DFT results

* tetragonal Ag2AlZn5 [I4/mmm], I4mm symmetry prior to optimization: DFT-r2SCAN density of states N(E) averaged over approximately EF ± 0.2 eV 0.300 states/eV per atom, energy relative to the I4/mmm phase 0.00 meV/atom
* tetragonal Ag2AuNi [P4/mmm], at 3 GPa: DFT (LDA) (remark: doubtful: the average over energy may be far from the value at the Fermi level itself, and can even change the other way) density of states N(E) averaged over approximately EF ± 0.2 eV 0.569 states/eV per atom
* TaZnAl2 [I4/mmm]: HSE12s density of states N(E) averaged over approximately EF ± 0.2 eV 0.313 states/eV per atom, Fermi-surface average of vF 6.137 10⁵ m/s, polycrystalline shear modulus in the Voigt-Reuss-Hill approximation 98.34 GPa, VRH-averaged elastic modulus E 238.7 GPa, elastic modulus C11 219.2 GPa, elastic modulus C12 135.4 GPa
* rhombohedral IrNi3Ti4 [R-3m], -0.8% (0001) biaxial strain: r2SCAN+rVV10 density of states N(E) averaged over approximately EF ± 0.2 eV 1.117 states/eV per atom, E(ε) − E(0) 1.356 meV/atom, average in-plane stress (σxx + σyy)/2 (tensile > 0) -2.026 GPa
* half-Heusler NiMnSb [F-43m], +0.75% biaxial strain in the (001) plane: DFT-r2SCAN density of states N(E) averaged over approximately EF ± 0.2 eV 0.269 states/eV per atom, Fermi-surface average of vF 8.045 10⁵ m/s, spin polarisation near the Fermi level 63.33 %, maximum local spin moment 3.902 μ_B; vs experiment: unstrained NiMnSb (F-43m): ordered moment = 3.79 μB (for Mn, at 15 K, by polarised neutron scattering)
* rhombohedral N5Nb4Ta [R-3m], at 6 GPa: DFT (LDA) density of states N(E) averaged over approximately EF ± 0.2 eV 0.462 states/eV per atom
* Ti7Bi [I4/mmm], +1.5% biaxial strain in the (110) plane: DFT-PBEsol (remark: doubtful: the average over energy may be far from the value at the Fermi level itself, and can even change the other way) density of states N(E) averaged over approximately EF ± 0.2 eV 1.350 states/eV per atom
* tetragonal AgAl3Ga3Sr [P4mm]: N12-SX (remark: doubtful) density of states N(E) averaged over approximately EF ± 0.2 eV 0.195 states/eV per atom